Calculated properties

When cubic MgScAgTl [F-43m, no. 216] is calculated with PET-OMat-S (machine-learned potential), the K_0 is 61 GPa.
When Ge [P43212] (-0.75% uniaxial strain along [110]) is calculated with DFT-HSE06 (remark: doubtful: the k-points may have missed a band edge, or a crossing of bands), the calculated electronic band gap is 0.77 eV.
When GaAlAsSb [Pmm2] is calculated with DFT-PBEsol, the cell volume per atom is 25.7 Å3/atom.
When tetragonal Ba2PbHf3O9 [P4/mmm, no. 123] is calculated with mBJ, the calculated electronic band gap is 4.46 eV.
We ran MACE-MPA-0+D3(BJ) (machine-learned potential) on tetragonal Sn2CO2 [I-4m2, no. 119] and found that its E_f is -0.60 eV per atom.
We ran DFT-PBEsol on Ti2PbC [P63/mmc] (+1.5% biaxial strain in the (0001) plane) and found that its out-of-plane strain normal to (0001) is -0.757 %.
When rhombohedral MoSTe [R3m, no. 160] is calculated with GW (G₀W₀@PBE), the calculated electronic band gap is 0.57 eV.
We ran DFT (LDA) on LiGe2N3 [Cmc21] (on the lattice of LiSi2N3) and found that its harmonic mean of the directional hole effective masses is 0.664 m₀.
When orthorhombic Ca2Si (+3.6% shear strain between [100] and [010]) is calculated with DFT-PBEsol, the strain energy is 3.877 meV per atom and the σ_shear is 1.298 GPa.
We ran r2SCAN+rVV10 on monoclinic AgCrP2Se6 [C2, no. 5] and found that its maximum site-projected spin moment is 3.118 μ_B.
When tetragonal MnFe [P4/mmm, no. 123] (-1.5% biaxial strain in the (100) plane) is calculated with DFT-PBEsol (remark: doubtful), the lowest zone-center optical phonon frequency (negative if imaginary) is 168.2 1/cm.
When monoclinic TaNbO5 [P2/m, no. 10] is calculated with DFT-PBEsol, the cell volume per atom is 13.8 Å3/atom.
When Ga2AlNP2 [P3m1] (on the lattice of In2AlNP2) is calculated with DFT-PBEsol, the elastic stiffness constant C11 is 56.96 GPa, the elastic stiffness constant C12 is 58.41 GPa, the elastic stiffness constant C13 is 7.80 GPa, the elastic stiffness constant C33 is 123.3 GPa and the elastic stiffness constant C44 is 31.29 GPa.
When tetragonal TaCo2Al [P4/mmm, no. 123] is calculated with EAM (force field) (remark: doubtful: it relaxed to a cell whose proportions differ from the given one's by over 8%), the lowest zone-center optical phonon frequency (negative if imaginary) is -74.34 1/cm.
When tetragonal KCoF3 [P4/mmm, no. 123] (at 1.5 GPa) is calculated with DFT-PBEsol, the DOS within ~0.4 eV of E_F is 0.683 states/eV per atom and the maximum site-projected spin moment is 2.579 μ_B. Experiment gives KCoF3 (P4/mmm) at ambient pressure an ordered moment of 3.33 μB (powder, for Co, neutron diffraction).
When orthorhombic CdMn2P2O10 [Fddd, no. 70] is calculated with PBE+U, the calculated E_g sampled on the k-grid (possibly larger than the full-zone gap, set to 0 when less than 0.1 eV) is 0.00 eV.